Calculated properties

Q: What does MACE-MPA-0 (machine-learned potential) give for Heusler NiCo2Ge (Fm-3m)?
A: The polycrystalline shear modulus in the Voigt-Reuss-Hill approximation is 40.25 GPa, the polycrystalline Young's modulus (Hill) is 114.0 GPa, the elastic tensor component C11 is 230.2 GPa, the elastic tensor component C12 is 222.0 GPa, the elastic tensor component C44 is 115.2 GPa and the isotropic Poisson ratio (VRH) is 0.415.

Q: What does GW (G0W0@PBE) give for trigonal Al3AsSb2 (P3m1) (biaxially strained by -1% in the (10-10) plane)?
A: The computed minimum direct energy gap is 1.093 eV.

Q: What does PET-OMAD-S (machine-learned potential) give for orthorhombic GeSi3O8 (Cmmm) (biaxially strained by -0.8% in the (001) plane)?
A: The ΔE vs. the undeformed cell is 1.621 meV per atom and the average in-plane stress (σ_xx + σ_yy)/2 (tensile > 0) is -3.957 GPa.

Task: estimate the r2SCAN+rVV10 result for a freestanding sheet of GeS.
Answer: valence band maximum below the vacuum level 4.7 eV

Q: What does TPSS give for orthorhombic In3PAsBi (Imm2)?
A: The computed bandgap energy is 0.0 eV.

Task: estimate the GGA-PBEsol result for orthorhombic TiSn3O8 (Fmm2) (under 3 GPa pressure).
Answer: lattice constant a 6.234 Å, b 14.78 Å, unit-cell edge length c 13.85 Å, calculated density 2.769 g cm⁻³ and mean distance to the closest neighbouring atom 1.853 Å

Task: estimate the MACE-MPA-0 (machine-learned potential) result for AlB2-type ScB2 (under 3 GPa pressure).
Answer: cell volume per atom 10 Å³ per atom
Experimentally, ScB2 (P6/mmm) at ambient pressure has a volume of 10.08 Å³/atom (diffraction).

Q: What does PET-OMat-S (machine-learned potential) give for hexagonal Pt4SiGe (P-6m2)?
A: The E_f is -0.3 eV per atom.